DFT results

Task: estimate the GGA-PBE result for orthorhombic InSbPAs (space group Pmm2) (remark: doubtful: it relaxed to a cell whose proportions differ from the given one's by over 8%).
Answer: ΔH_f 0.01 eV/atom

Q: What does GGA-PBE give for monoclinic Mg₁₀Al₃Sn (space group Cm)?
A: The ΔH_f is -0.03 eV/atom.

Task: estimate the GGA-PBE result for rhombohedral TiBiAl₂O₆ (space group R3).
Answer: ΔH_f -2.36 eV/atom

Q: What does MACE-MPA-0 (machine-learned potential) give for K2TaNbO6 (space group P4/mmm)?
A: The ΔH_f is -2.70 eV/atom.

Task: estimate the PET-OMat-S (machine-learned potential) result for trigonal Hf₃Mo₃CN₅ (space group P3m1).
Answer: ΔH_f -0.92 eV/atom

Task: estimate the DFT-LDA result for PbSn (space group I-4m2) (remark: doubtful: it includes the strain energy of another functional's geometry).
Answer: ΔH_f 0.10 eV/atom

Task: estimate the vdW-DF-C09 result for Li2TaNbO6 (space group R3).
Answer: ΔH_f -2.89 eV/atom

Q: What does DFT-LDA give for tetragonal CaSrO₂ (space group P4/mmm)?
A: The ΔH_f is -3.34 eV/atom.

Task: estimate the WC result for tetragonal SnGeO₂ (space group P4/nmm) (remark: doubtful: it includes the strain energy of another functional's geometry).
Answer: ΔH_f -1.23 eV/atom

Q: What does GGA-PBEsol give for orthorhombic Ge₃SSe₂ (space group Immm)?
A: The ΔH_f is -0.24 eV/atom.

Q: What does r²SCAN give for LiBiSn2O6 (space group P4/mmm)?
A: The ΔH_f is -1.54 eV/atom.

Q: What does GGA-PBEsol give for orthorhombic CdSnZn₂O₄ (space group Imm2)?
A: The ΔH_f is -1.06 eV/atom.

Task: estimate the MACE-MPA-0 (machine-learned potential) result for orthorhombic Ru₂NiSi₆ (space group Immm).
Answer: ΔH_f -0.37 eV/atom

Task: estimate the GGA-PBE result for fluorite-type CuAl2 (space group Fm-3m).
Answer: ΔH_f -0.18 eV/atom
In the lab, CuAl2 (I4/mcm) shows a formation enthalpy of -9.75 kcal/mol (298 K).

Task: estimate the GGA-PBEsol result for monoclinic Mg₆S₂SeTe₃ (space group Cm).
Answer: ΔH_f -1.07 eV/atom

Q: What does r²SCAN+rVV10 give for CaMnSe2 (space group I41/amd) (remark: doubtful: it includes the strain energy of another functional's geometry)?
A: The ΔH_f is -1.59 eV/atom.

Task: estimate the PBE+U result for hexagonal KMnBO₃ (space group P6₃/mmc).
Answer: ΔH_f -2.37 eV/atom

Task: estimate the GGA-PBE result for trigonal Sn₁₃Si₃ (space group P3m1) (remark: doubtful: it includes the strain energy of another functional's geometry).
Answer: ΔH_f 0.15 eV/atom

Q: What does SevenNet-0 (machine-learned potential) give for monoclinic InGaScAlSe₆ (space group Cm)?
A: The ΔH_f is -0.82 eV/atom.

Q: What does LDA+SOC give for hexagonal B₂NAs (space group P6̄m2)?
A: The ΔH_f is 0.61 eV/atom.

Task: estimate the SevenNet-l3i5+D3(BJ) (machine-learned potential) result for TiSi4C5 (space group R3m).
Answer: ΔH_f -0.23 eV/atom

Task: estimate the DFT-LDA result for TlGeI3 (space group P21/m) (remark: doubtful: it includes the strain energy of another functional's geometry).
Answer: ΔH_f -0.63 eV/atom

Q: What does GGA-PBEsol give for hexagonal ScP (space group P6₃/mmc)?
A: The ΔH_f is -1.27 eV/atom.
Experiment gives ScP (Fm-3m) a formation enthalpy of -343 kJ/mol, or -1.78 eV/atom (298 K, Knudsen effusion at 1767-2209 K).

Task: estimate the MACE-MPA-0 (machine-learned potential) result for tetragonal PdCuTi₄ (space group P4/mmm).
Answer: ΔH_f 0.23 eV/atom